Simulation summary

compound  symmetry  case  theory  result  lab value
rock salt magnesium monoxide  -  -  GGA-PBEsol  calculated band gap Eg 4.65 eV  band gap = 7.8 eV (magnesia)
CoMnB2  Pmn21, No. 31  -  PET-OMat-S (machine-learned potential)  cell volume per atom 8.1 Å³/atom  -
CoRu2Ta  P4/mmm, No. 123  -  GGA-PBEsol  cell volume per atom 13.5 Å³/atom  -
ZrGe2SiO8  Pmmm, No. 47  -  rigid-ion Morse (force field)  G_VRH 129.1 GPa; isotropic Young's modulus in the Voigt–Reuss–Hill (VRH) scheme 336.3 GPa  -
Nb2TaHfN4  Pmm2, No. 25  -1.5% biaxial strain in the (001) plane  DFT-LDA  unit-cell parameter a 2.930 Å; b 5.383 Å; unit-cell edge length c 5.210 Å; ρ_calc 12.15 g/cm3; ⟨dNN⟩ 2.165 Å; shortest Nb nearest-neighbour distance 2.168 Å  -
ordered Ga0.5Al1.5O3  R-3, No. 148  -  GW (G0W0 from PBE)  calculated band gap Eg 7.02 eV  Ga0.5Al1.5O3 (alloy, R-3c): band gap = 7.88 eV (film, XPS energy-loss onset)
Pt2VSe6  C2/m, No. 12  -1.5% biaxial strain in the (001) plane  PBE+rVV10L  density of states within about 0.2 eV of the Fermi energy 0.456 states/eV per atom; spin polarization near EF 66.83 %; largest local magnetic moment (spin contribution) 1.419 Bohr magnetons  -
Ca3SiO  Imma, No. 74  -  HSE06@PBE  calculated direct gap Eg,dir 0.807 eV  band gap = 0.87 eV (powder, diffuse reflectance)